Computed values

crystal, space group, case, functional, remark, result, experiment
Al2PAs, R3m, "S_As center, in-plane biaxial strain of +1.5%, (0001) orientation (pseudocubic {111}), 1-in-7 substitution", PBEsol, -, substitution energy -0.1 eV, -
Rb2SnO2(100), P2_12_12_1, 11.8 Å thick, PBEsol+D3(BJ), doubtful: it includes the strain energy of another functional's geometry, surface energy γ 0.4 J m-2, -
GeSi7, I-42m, -, r²SCAN, -, unit-cell edge length a 5.465 Å; unit-cell edge length c 10.93 Å, -
titanium monosilicide (TiSi), P6_3/mmc, -, PBE, doubtful: it includes the strain energy of another functional's geometry, heat of formation -0.4 eV/atom, "TiSi (orthorhombic, Pnma): formation enthalpy -39.2 kcal/mol"
TiTa2NbCo8, P3m1, "neutral Nb-on-Ta antisite (next to 12 Co, 1 Nb and 3 Ti), 36-atom cell, from the pure elements", PET-OMat-S (machine-learned potential), -, formation energy 0.2 eV, -
rock-salt LiCl, Fm-3m, "Pt substituting for Li, 1 in 16", HSE06@PBE, doubtful, computed largest energy gap near the Fermi level 2.306 eV, undoped LiCl (Fm-3m): band gap 9.4 eV
In2AlGaAsSb3, Amm2, "Cd substituting for Ga, 1 in 4", PBEsol, -, substitution energy 0.3 eV, -
TiTaSi4(010), Amm2, 7.1 Å thick, PBEsol, -, average nearest-neighbour interatomic distance 2.466 Å; z_max − z_min of the slab's atomic positions 5.804 Å; minimum interatomic distance 2.367 Å, -
HfSnS4, I-4, -, PBE, -, unit-cell edge length a 6.063 Å; unit-cell edge length c 10.26 Å, -
Zn6SSe3Te2, P3m1, "neutral V_Te center (site 2 of 2), 36-site supercell, all Δμ = 0 relative to the elemental phases", PBEsol, doubtful: it includes the strain energy of another functional's geometry, formation energy 3.0 eV, -
Te2GeO6, P21/c, "(010) surface, 13.8 Å film", PBE+D3, doubtful: it includes the strain energy of another functional's geometry, surface energy γ 1.0 J m-2, -
silicon(IV) oxide (SiO2), -, "slab model of the (001) surface, thickness ≈ 9 Å", HSE06@PBE, -, IP 9.5 eV, -
TiNbCN, R3m, "Hf_Ti center, substitution level 1/7", PBEsol, -, unit-cell edge length a 3.076 Å; unit-cell edge length c 15.21 Å; average of the 6 shortest interatomic distances from the doping site 2.201 Å; change in average atomic volume 1.673 %, -
Mg3Al2N4, C2/c, -, r²SCAN, -, volume 11 Å³ per atom, -
Ta2AsP(010), Imm2, 5.1 Å thick, PBE, -, vacuum work function 4.5 eV, -
HfPdBi, I4mm, "neutral Bi_Hf center, 27-site supercell", r²SCAN, -, density of states within about 0.4 eV of the Fermi energy 0.522 states/eV per atom, -
indium mononitride (InN), -, "(11-20) surface, 5.4 Å thick", B3LYP, -, EA 4.5 eV, InN (P63mc): electron affinity 5.8 eV (approximate value)
Y2LuScTa4O16, C2, -, HSE06, doubtful: it includes the strain energy of another functional's geometry, ΔH_mix relative to YScTa2O8 (C2) and YLuTa2O8 (C2) 1.420 meV/atom, -
trilithium arsenide (Li3As), P6/mmm, "neutral V_Li center (2-fold site), 32-atom cell, As-rich growth conditions", PBE+D3(BJ), doubtful: it includes the strain energy of another functional's geometry, formation energy 1.5 eV, -
GeSi2C2Sn, P3m1, "neutral Ge vacancy, 24-atom cell, from the pure elements", AM05, doubtful: it includes the strain energy of another functional's geometry, formation energy 0.3 eV, -
ZrTiSi2, Pmn2_1, -, LDA, -, density of states within about 0.2 eV of the Fermi energy 0.304 states/eV per atom, -
AgAu, P4/mmm, -, WC, -, incompressibility 157 GPa, -
Sc3AlN4, Pm-3m, "neutral V_Sc center, 32-site supercell", vdW-DF-cx, "doubtful: the moment doesn't fit the electron count, so bands are partly filled on this k-mesh", net μ_spin per cell 0.829 Bohr magnetons; max. atomic spin moment ms 0.117 Bohr magnetons, -
Ga4NP3, P-4m2, "neutral P_i center, 32-site supercell", PBEsol, -, net μ_spin per cell 0.995 Bohr magnetons; max. atomic spin moment ms 0.417 Bohr magnetons, -
CaZn2As2(10-11), P-3m1, 6.4 Å thick, PBE, -, average nearest-neighbour interatomic distance 2.546 Å; z_max − z_min of the slab's atomic positions 6.264 Å; minimum interatomic distance 2.418 Å, -
D019 Ti3Sn, P63/mmc, "neutral Sn vacancy, 24-atom cell", PBEsol, "doubtful: the average over energy may be far from the value at the Fermi level itself, and can even change the other way", density of states within about 0.4 eV of the Fermi energy 1.252 states/eV per atom, -
Cu2Sb-type MnAlGe, P4/nmm, -, LDA, doubtful: it includes the strain energy of another functional's geometry, heat of formation -0.2 eV/atom, -
Fe3Co2Ni(100), Cmmm, 3.8 Å thick, PBEsol, -, net spin moment 2.1 μB per atom, -
GaAl5Sb6, Cm, -, PBEsol, -, unit-cell edge length a 16.13 Å; b-axis length 4.340 Å; unit-cell edge length c 10.36 Å, -
Sc3In2N5, C2/m, "Ti_Sc center (site 1 of 2), substitution level 1/9", PBEsol, -, substitution energy 1.4 eV, -
AlInP2, P-4m2, -, PBEsol, -, volume 23 Å³ per atom, -
ZrPtS2Se2, Pm, "sheet, 1 layer", r2SCAN+D3(BJ), -, average nearest-neighbour interatomic distance 2.468 Å; thickness t measured between outermost atomic centres 3.205 Å; unit-cell edge length a 3.661 Å; b-axis length 6.066 Å, -